Calculated properties

According to hybrid DFT (HSE06), Cs3OBr (space group No. 194) has a calculated electronic band gap of 3.01 eV.
According to hybrid DFT (HSE06), ordered Cs0.5Li0.5Cl (space group No. 129) has a calculated electronic band gap of 6.48 eV.
According to DFT (r2SCAN), LiNbO3-type FeGaO3 (space group No. 161) has a largest atomic magnetic moment of 3.78 Bohr magnetons, a saturation magnetization of 0.00 T and a ferromagnetic stabilization energy relative to the lowest competing magnetic order of -222 meV per magnetic atom. Experimentally, FeGaO3 (Pc2_1n, Pna21) has an ordered moment of 3.9 μB (for Fe, Fe1 site). Experimentally, FeGaO3 (orthorhombic Pc2_1n, Pna21) has a saturation moment per atom of 0.09 μB (ceramic, 5 K, vibrating sample magnetometry).
At the DFT (r2SCAN) level, Sr2SiS4 (space group No. 11) shows a magnetic moment of 0.00 μB per atom.
According to DFT (r2SCAN), YFeCo3B (space group No. 191) has a magnetic moment of 0.00 μB per atom. Experimentally, YFeCo3B (P6/mmm) has a saturation moment per atom of 0.717 μB.
At the DFT (r2SCAN) level, Ba3Lu2O6 (space group I4/mmm) shows a magnetic moment of 0.00 μB per atom.
According to DFT (r2SCAN), Ti4CuO2 (space group No. 63) has a mass density of 5.69 g/cm³, an energy relative to competing phases of 50 meV atom⁻¹, a cohesion energy of 5.71 eV/atom and a density of states at the Fermi energy of 0.55 per eV per atom.
According to G0W0 with the Wannier-Mott model (from r²SCAN), Zn3Al2Te6 (space group R3) (remark: with the binding by the Wannier-Mott model) has a calculated optical gap E_opt from G_0W_0 plus the Bethe-Salpeter equation of 2.91 eV and a lowest direct exciton energy (G0W0+BSE) of 2.91 eV.
At the r²SCAN+U level, CoPt3O6 (space group Cmmm) shows a V/N of 11.2 Å³ per atom.
According to G0W0 with spin-orbit coupling, Ba4Nb2O9 (space group No. 176) has a calculated electronic band gap of 5.65 eV.
According to DFT (r2SCAN), the (11-1) surface plane of Cd2Ge2AsP3 (space group No. 5) has a surface energy per unit area of 0.68 J/m^2.
According to r²SCAN+DMFT at 600 K, Mg2Cr3TiS8 (space group No. 166) has a percentage of magnetic-ion-derived states at the poorer edge of the DMFT gap Eg, reported as 0 if Eg is zero or set by a wide band of 45 %.
According to DFT (r2SCAN), Ba3P14 (space group No. 14) has a mass density of 3.18 g/cm³, an energy relative to competing phases of -19 meV atom⁻¹ and a cohesion energy of 3.78 eV/atom.
According to DFT (r2SCAN), La3Ni2In7 (space group Cmmm) has a mass density of 7.42 g/cm³, an energy relative to competing phases of 21 meV atom⁻¹, a cohesion energy of 3.69 eV/atom and a density of states at the Fermi energy of 0.57 per eV per atom.
According to r²SCAN+rVV10, the (113) surface of MgCdSe2 (space group P-4m2) has a surface energy per unit area of 0.69 J/m^2.
According to DFT (r2SCAN), Rb2Sr(CO3)2 (space group No. 166) has a magnetic moment of 0.00 μB per atom.